According to r²SCAN, orthorhombic Cd2 Li1 (Immm, no. 71) has a G of 17 GPa and a Young's modulus of elasticity of 45 GPa.
According to PBEsol, orthorhombic Na3 O7 W2 (Cmc2_1, no. 36) has a density of 6.26 g/cm^3, an energy relative to competing phases of 29 meV/atom and a N(E_F) of 0.30 per eV per atom.
According to r²SCAN+rVV10, a (0001)-oriented surface of rhombohedral Ir1 Na1 Se2 (R-3m, no. 166) (remark: may be polar) has an E_surf of 1.07 J/m^2.
At the r²SCAN+rVV10 level, monoclinic BiS2 (bismuth disulfide) (C2/m, no. 12) shows a bulk modulus B_0 of 24 GPa. As measured, BiS2 (monoclinic high-pressure phase, C2/m) has a bulk modulus of 35.5 GPa (powder XRD in diamond anvil cell).
According to r²SCAN+rVV10, IrSiSe (P21/c) has a net magnetization of 0.00 Bohr magnetons per atom.
At the HSE06 level, tetragonal Be1 Cd1 Ge2 P4 (I-4, no. 82) shows a net magnetization of 0.00 Bohr magnetons per atom.
At the r²SCAN+D4 level, monoclinic As4 Bi4 O11 S1 (Pc, no. 7) (remark: without LO-TO splitting) shows a highest phonon wavenumber at q = 0 (without LO–TO splitting) of 741 1/cm.
At the r²SCAN level, a (1 1 2)-oriented surface of tetragonal YPd2B2C (yttrium palladium borocarbide) (I4/mmm, no. 139) shows a workfunction of 4.11 eV.
According to r²SCAN, without spin-orbit coupling, over all directions, MgZn4InGaO8 (R3m) has an electron band mass of 0.26 m_0.
According to r²SCAN+rVV10, 3R-tungsten(IV) sulfide (temperature: 300) has a r2SCAN BTE lattice thermal conductivity along c at room temperature of 2.64 W m⁻¹ K⁻¹ and a κ_L enhancement of the isotopically pure crystal over natural abundance at room temperature in r2SCAN with van der Waals interactions of 35.7 %. When WS2 (P63/mmc) is measured, the thermal conductivity is 1.7 W/(m K) (along c, 295 K).
At the r²SCAN+U level, monoclinic Ca1 O3 V1 (P2_1/c, no. 14) shows a maximum magnetic moment on an individual atom of 0.84 μB, a μ_0M of 0.22 T and a lowest energy among non-FM spin configurations, referenced to FM of 7 meV per magnetic atom.
According to r²SCAN+rVV10, cubic Mo1 Ru1 Si1 (F-43m, no. 216) has a density of 7.79 g/cm^3, an energy relative to competing phases of 205 meV/atom, an E_coh of 6.10 eV/atom and a N(E_F) of 0.09 per eV per atom.
According to r²SCAN, from the Fermi surface, Y4C2Se (R-3m) has an average Drude plasma frequency of 2.42 eV.
According to r²SCANh, tetragonal S4 Sn1 Zn2 (I-4, no. 82) has a calculated lowest direct bandgap of 2.61 eV, a calculated band gap with SOC of 2.59 eV, a density of 4.01 g/cm^3 and an energy relative to competing phases of 42 meV/atom.
According to r²SCAN, a (01-11)-oriented surface of trigonal diyttrium dioxide sulfide has an E_surf of 0.81 J/m^2.
According to r²SCAN, rhombohedral Mg4 O1 (R-3m, no. 166) (spin-orbit: if heavy) has a smallest principal value of the phonon-limited resistivity tensor at room temperature of 5.31 μΩ cm, a ratio of the largest to the smallest principal resistivity of 4.97, a ρ_ph(77 K) from Ziman's formula (r2SCAN, with any SOC correction) of 0.71 μΩ cm, a temperature coefficient of the phonon-limited resistivity at room temperature (r2SCAN, with any spin-orbit correction) of 0.400 % per K, a r2SCAN Drude scattering time τ of electrons at room temperature, including any SOC correction of 20.5 fs and a bare plasma frequency from the r2SCAN functional, after any correction for spin-orbit effects of 5.75 eV.
According to r²SCAN, orthorhombic As1 Sc3 Se2 (Immm, no. 71) has a density of 4.97 g/cm^3, an energy relative to competing phases of 6 meV/atom and a N(E_F) of 0.49 per eV per atom.
At the PBEsol level, triclinic ordered Zr0.5Ti0.5Pt (P-1, no. 2) shows a bulk modulus B_0 of 189 GPa.
According to r²SCAN, K6O (P63/m) has a ratio of the second-largest to the largest principal plasma energy of 0.97, a solar absorption efficiency of a flat surface of 31 %, a visible light transmittance of a film 10 nm thick of 90 %, a −ε_1/ε_2 at 633 nm of 2.14, a power reflection coefficient at 633 nm of 65 % and a polarization contrast in reflectance at 633 nm of 10 points.
At the Boltzmann equation in r²SCAN+rVV10 level, Bi6WO12 (R-3) (temperature: 300) shows a r2SCAN BTE lattice thermal conductivity at room temperature, averaged over x, y and z of 1.96 W m⁻¹ K⁻¹, a 300 K lattice thermal conductivity (LTC) in the lowest-κ direction from r2SCAN Boltzmann transport calculations of 1.69 W m⁻¹ K⁻¹, a r2SCAN Boltzmann-transport lattice thermal conductivity anisotropy (highest/lowest direction) at room temperature of 1.47, a mean relative phonon linewidth at room temperature (BTE, r2SCAN) of 4.97 % and a fractional contribution of intermode tunnelling to κ_ph at room temperature from the phonon Boltzmann equation in r2SCAN of 25.63 %.
At the r²SCAN level, monoclinic C3 Ti2 W1 (C2/m, no. 12) shows a formation enthalpy of -0.70 eV/atom.
According to r²SCAN, a (1 0 1)-oriented surface of tetragonal I1 Sb1 Te2 Zn4 (I-42m, no. 121) (remark: may be polar) has an E_surf of 0.40 J/m^2.
According to r²SCAN+rVV10, rhombohedral ordered Mg0.25Cd0.25Zn0.5Te (R3m, no. 160) has a formation enthalpy of -0.63 eV/atom.
At the r²SCAN level, orthorhombic S3 Sb1 Y1 (Pnma, no. 62) (carriers: holes, per-atom: 0.05) shows a r2SCAN T_c for p-type doping of 0.05 holes per atom of 0.0 K, a r2SCAN-based critical temperature for superconductivity in anisotropic theory under p-type doping of 0.05 holes per atom of 0.0 K, an electron-phonon coupling strength calculated with r2SCAN at a hole concentration of 0.05 per atom of 0.29 and a r2SCAN logarithmically averaged phonon energy ħω_log at a doping of 0.05 holes per atom of 13.9 meV.
At the r²SCAN with the coupling to phonons level, tetragonal N5 Nb1 Ti4 (I4/m, no. 87) shows an electronic heat capacity coefficient γ_el (r2SCAN functional) of 15.59 mJ/(mol K²).
At the r²SCAN level, BaCdSiO4 (Ama2) shows a formation enthalpy of -2.63 eV/atom.
According to r²SCAN, the (3-1-21) surface of TlBa2NbO6 (R-3) has an E_surf of 1.05 J/m^2.
According to HSE06, monoclinic Cu3 Ga1 Hg1 Si1 Te8 Zn2 (P2, no. 3) has a calculated lowest direct bandgap of 1.23 eV, a density of 6.01 g/cm^3 and an energy relative to competing phases of 15 meV/atom.
At the r²SCAN level, triclinic Ba1 P10 Si7 (P1, no. 1) shows a density of 2.88 g/cm^3, an energy relative to competing phases of -41 meV/atom and an E_coh of 4.19 eV/atom.
At the r²SCAN level, Li2Y2MgHfZr2N7 (R3m) shows a formation enthalpy of -1.65 eV/atom.
At the r²SCAN+rVV10 level, ZnSnO2 (Pca21) shows a formation enthalpy of -1.53 eV/atom.
According to DD-RSH-CAM, orthorhombic Lu1 Nd1 O6 Sc2 (Pmc2_1, no. 26) (remark: 4f levels left out) has a calculated DD-RSH-CAM direct–fundamental gap difference E_g,dir − E_g of 0.07 eV.